[CHGNet 0.3.0 (machine-learned potential)] Ti3SeS2 (Cm), +0.8% uniaxial strain along [100]: atomic volume = 15.8 Å^3/atom
[PBEsol] ScHf2TaO8 (scandium hafnium tantalum oxide) (I-4), (001)-plane biaxial strain: +3%: atomic volume = 11.2 Å^3/atom
[r²SCAN] sphalerite-type cadmium selenide: atomic volume = 28.9 Å^3/atom; vs experiment: CdSe (P63mc): volume = 28.05 Å³/atom (diffraction)
[MEAM (force field)] L12 MnNi3 (Pm-3m), +1% biaxial strain in the (111) plane: atomic volume = 11.4 Å^3/atom; vs experiment: unstrained MnNi3 (Pm-3m): volume = 11.60 Å³/atom (diffraction)